Q: What does MACE-MPA-0 (machine-learned potential) give for HfMn$_2$Hg$_3$ (space group P4/mmm, tetragonal)?
A: The incompressibility is 92 GPa.

Task: estimate the DFT (PBEsol) result for In$_3$AlGa$_2$P$_3$Sb$_3$ (space group P31c, trigonal).
Answer: formation enthalpy -0.16 eV per atom

Task: estimate the PET-OMat-S (machine-learned potential) result for LuPdSn$_2$ (space group P4/nmm, tetragonal).
Answer: cell volume per atom 22.6 Å3/atom

Q: What does PET-MAD-S 1.6 (machine-learned potential) give for SrYF$_5$ (space group C2/c, monoclinic)?
A: The cell volume per atom is 13.6 Å3/atom.

Q: What does HSEsol give for Pd2Ge3 (space group P63/mmc)?
A: The cell volume per atom is 17.0 Å3/atom.

Q: What does optB86b-vdW give for Cd$_2$Pb$_4$Se$_3$S$_3$ (space group P1, triclinic)?
A: The theoretical E$_{gap}$ is 0.99 eV.

Task: estimate the DFT (r2SCAN) result for SnGeSeTe (space group R3m, rhombohedral) ((10$\bar{1}$0) in-plane biaxial strain of -1%).
Answer: cell volume per atom 27.8 Å3/atom

Q: What does PBE0 give for Mg$_3$S$_2$Te (space group P$\bar{3}$m1, trigonal) (uniaxially strained by -3% along [11$\bar{2}$0], zero transverse strain)?
A: The theoretical E$_g$ (direct) is 2.358 eV.

Task: estimate the OFR2 result for InSbSSe2 (space group P3m1) (+1% uniaxial strain along [11-20], other dimensions held).
Answer: effective mass of electrons 0.18 m_e

Q: What does DFT (PBEsol) give for Al$_2$SbBi (space group P$\bar{4}$m2, tetragonal) (with the lattice vectors of Ga$_2$SbBi)?
A: The VRH shear modulus G is 25.92 GPa, the Young's modulus (Voigt–Reuss–Hill average) is 66.71 GPa, the C$_{11}$ is 91.96 GPa, the C$_{12}$ is 24.09 GPa and the C$_{13}$ is 40.47 GPa.

Q: What does PET-OMAD-S (machine-learned potential) give for ordered Hf$_{0.75}$Zr$_{0.25}$O$_2$ (space group I$\bar{4}$2m, tetragonal) ((001) in-plane biaxial strain of -1%)?
A: The strain energy per atom is 3.880 meV atom⁻¹ and the mean in-plane stress σ$_∥$ (positive = tensile) is -5.798 GPa.

Task: estimate the hybrid DFT (HSE06) result for RbCuF6 (space group R-3) (remark: doubtful: two programs disagree under PBEsol).
Answer: theoretical E$_{gap}$ 2.85 eV

Task: estimate the DFT (r2SCAN) result for Li$_2$CuAsS$_4$ (space group Pc, monoclinic).
Answer: formation enthalpy -0.76 eV per atom

Task: estimate the DFT (PBEsol) result for YCuS$_2$ (space group C2/m, monoclinic).
Answer: incompressibility 72 GPa

Task: estimate the hybrid DFT (HSE06) result for Na$_2$BaMnP$_2$O$_8$ (space group P$\bar{3}$m1, trigonal).
Answer: lattice constant a 5.416 Å, c-axis length 7.065 Å, mass density 3.962 g cm⁻³ and average nearest-neighbor distance 1.779 Å
As measured, it has a = 5.376, c = 7.1 Å (trigonal, triangular Mn layers, single crystal X-ray diffraction).

Task: estimate the DFT (r2SCAN) result for Sc$_4$ZrCd$_5$ (space group P4/mmm, tetragonal).
Answer: electronic density of states near the Fermi level (within about 0.2 eV) 0.886 states/eV per atom, VRH shear modulus G 36.96 GPa, Young's modulus (Voigt–Reuss–Hill average) 95.71 GPa, C$_{11}$ 99.65 GPa, C$_{12}$ 65.99 GPa and C$_{13}$ 68.01 GPa